We ran HSEsol on tetragonal MnAl<sub>2</sub>Te<sub>4</sub> in I-42m, #121 and found that its total magnetic moment per atom is 0.00 μ_B/atom.
We ran PBE on orthorhombic Rb<sub>2</sub>CoAs<sub>2</sub> in Cmcm, #63 and found that its enthalpy of formation is -0.28 eV per atom.
We ran PET-OMat-S (machine-learned potential) on monoclinic Na<sub>6</sub>ZnSn<sub>2</sub> in C2/m, #12 ((010) biaxial strain, ε = +1.2%) and found that its strain energy is 0.834 meV/atom and its ⟨σ<sub>∥</sub>⟩ (tension positive) is 0.391 GPa.
We ran PBE on orthorhombic Ti<sub>2</sub>HfMoSi<sub>4</sub> in Pmm2, #25 and found that its density ρ is 6.400 g cm⁻³, its average nearest-neighbour interatomic distance is 2.633 Å and its average distance from the Hf site to its 10 nearest neighbors is 2.827 Å.
When trigonal TiSi<sub>2</sub>C<sub>2</sub>Sn in P3m1, #156 is calculated with rev-vdW-DF2, the enthalpy of formation is 0.09 eV per atom.
When an atomically thin sheet of ZrSe<sub>2</sub> is calculated with PBEsol, the average nearest-neighbour interatomic distance is 2.674 Å, the thickness excluding van der Waals radii is 3.158 Å, the lattice parameter a is 3.738 Å and the average distance from the Zr site to its 6 nearest neighbors is 2.674 Å.
When AlPd3Zr2Cl2 in I-4m2 (at a pressure of 1.5 GPa) is calculated with PBE+D3(BJ), the lattice parameter a is 3.471 Å, the c lattice constant is 25.75 Å, the density ρ is 6.420 g cm⁻³, the average nearest-neighbour interatomic distance is 2.577 Å, the shortest center-to-vertex distance in the Pd coordination polyhedron is 2.454 Å and the longest center-to-vertex distance in the Pd coordination polyhedron is 2.738 Å.
We ran PET-OMat-S (machine-learned potential) on Cu3Si in Fm-3m and found that its enthalpy of formation is -0.01 eV per atom. Experiment gives Cu3Si (phase not stated) a formation enthalpy of -13.6 kJ/mol.
We ran PBEsol on tetragonal HfO<sub>2</sub> ((001) biaxial strain, ε = -2%) and found that its calculated energy band gap is 4.53 eV. Experimentally, unstrained HfO2 (phase not stated) has a band gap of 5.9 eV.
We ran MACE-MPA-0 (machine-learned potential) on tetragonal TiAlCu<sub>2</sub> in P4mm, #99 and found that its enthalpy of formation is -0.21 eV per atom.
When orthorhombic Rb<sub>2</sub>NiF<sub>5</sub> in Cmcm, #63 is calculated with r2SCAN, the maximum site-projected spin moment is 0.870 μ_B.
We ran r2SCAN on brownmillerite Sr<sub>2</sub>Fe<sub>2</sub>O<sub>5</sub> in Ima2, #46 (FM spin arrangement) (remark: doubtful: it includes the strain energy of another functional's geometry) and found that its enthalpy of formation is -2.33 eV per atom. Experimentally, Sr2Fe2O5 (Ima2) has a formation enthalpy of -509.6 kcal/mol (298 K).
When B2 HfCo in Pm-3m is calculated with r2SCAN, the electronic DOS in a window of about ±0.2 eV centered on the Fermi energy is 0.396 states/eV per atom, the avg. Fermi velocity v<sub>F</sub> is 5.632 10⁵ m/s and the maximum site-projected spin moment is 1.416 μ_B.
We ran r2SCAN on monoclinic Ge<sub>6</sub>SiC<sub>5</sub> in Cm, #8 (under an applied pressure of 8 GPa) and found that its atomic volume is 12.6 Å^3/atom.
We ran SCAN on GaAl2N2As in I-4m2 and found that its electronic DOS in a window of about ±0.2 eV centered on the Fermi energy is 0.116 states/eV per atom.
We ran PBE on In2AlN3 in I-4m2 (on the lattice of Ga2AlN3) and found that its calculated energy band gap is 1.09 eV.
We ran PET-OMAD-S (machine-learned potential) on TlAu3NI in P3m1 and found that its frequency of the lowest Γ-point optical mode (negative values denote imaginary frequencies) is 23.92 cm^-1.
When tetragonal Pt<sub>6</sub>ZnSn in P4/mmm, #123 (under uniaxial strain of -1.2% in the [001] direction) is calculated with PBEsol, the electronic DOS in a window of about ±0.2 eV centered on the Fermi energy is 0.698 states/eV per atom, the strain energy is 1.024 meV/atom and the uniaxial stress σ (positive in tension) is -1.709 GPa.
When NiAs-type PtBi is calculated with PBE, the density ρ is 14.23 g cm⁻³, the average nearest-neighbour interatomic distance is 2.847 Å, the lattice parameter a is 4.420 Å, the c lattice constant is 5.574 Å and the average distance from the Pt site to its 8 nearest neighbors is 2.877 Å. In the lab, it shows a = 4.31, c = 5.49 Å (NiAs type).
We ran r²SCAN0 on tetragonal ordered Hf<sub>0.5</sub>Zr<sub>0.5</sub>O<sub>2</sub> in P-4m2, #115 (under uniaxial strain of +2% in the [100] direction) and found that its calculated energy band gap is 6.95 eV.
We ran GFN1-xTB (tight binding) on rocksalt InN and found that its Hill shear modulus is 72.24 GPa, its isotropic Young's modulus in the Voigt–Reuss–Hill (VRH) scheme is 181.6 GPa, its stiffness matrix element C11 is 287.9 GPa, its stiffness matrix element C12 is 42.55 GPa, its stiffness matrix element C44 is 49.92 GPa and its ν<sub>H</sub> is 0.257.
We ran WC on orthorhombic Ti<sub>2</sub>W<sub>3</sub> in Fmmm, #69 ((010) biaxial strain, ε = -2.25%) and found that its electronic DOS in a window of about ±0.2 eV centered on the Fermi energy is 1.083 states/eV per atom.
We ran MACE-MPA-0+D3(BJ) (machine-learned potential) on Sc2In2AlN5 in C2/m and found that its atomic volume is 11.3 Å^3/atom.
We ran PBE on Rb2Pd3Se4 in Fddd (remark: doubtful: it includes the strain energy of another functional's geometry) and found that its enthalpy of formation is -0.70 eV per atom.
We ran rev-vdW-DF2 on rhombohedral NiF<sub>2</sub> in R-3m, #166 (under an applied pressure of 3 GPa) and found that its atomic volume is 10.9 Å^3/atom. In experiments on NiF2 (P42/mnm) at ambient pressure, the volume is 11.12 Å³/atom (diffraction).
We ran SevenNet-l3i5 (machine-learned potential) on monoclinic HfCoNi<sub>2</sub>Si<sub>4</sub> in Pm, #6 (+1.6% [100] uniaxial strain, lateral dimensions fixed) and found that its strain energy is 2.900 meV/atom and its uniaxial stress σ (positive in tension) is 4.113 GPa.
When rhombohedral ZnSiO<sub>3</sub> in R32, #155 (under uniaxial strain of +3.6% in the [0001] direction) is calculated with LDA, the atomic volume is 8.9 Å^3/atom. As measured, unstrained ZnSiO3 (C2/c) has a volume of 11.05 Å³/atom (diffraction).
When MoWS4 in P-6m2 is calculated with PBE0@PBE, the calculated energy band gap is 2.08 eV. Experimentally, MoWS4 (alloy, P63/mmc) has a band gap of 1.4 eV (photoluminescence at ambient conditions).
We ran revPBE on an atomically thin sheet of NbTe<sub>2</sub> and found that its frequency of the lowest Γ-point optical mode (negative values denote imaginary frequencies) is 100.1 cm^-1.
We ran PBE on tetragonal SrAgNiAs<sub>2</sub> in I-4m2, #119 ((001) biaxial strain, ε = +2%) and found that its electronic DOS in a window of about ±0.2 eV centered on the Fermi energy is 0.356 states/eV per atom, its strain energy is 4.051 meV/atom and its ⟨σ<sub>∥</sub>⟩ (tension positive) is 1.610 GPa.
We ran MACE-MPA-0+D3(BJ) (machine-learned potential) on monoclinic In<sub>2</sub>Ga<sub>3</sub>AlN<sub>6</sub> in Cm, #8 ((100) biaxial strain, ε = +2.4%) and found that its atomic volume is 12.8 Å^3/atom.
When monoclinic SnWO<sub>5</sub> in Pm, #6 is calculated with PET-OMat-S (machine-learned potential), the Hill shear modulus is 63.38 GPa and the isotropic Young's modulus in the Voigt–Reuss–Hill (VRH) scheme is 160.8 GPa.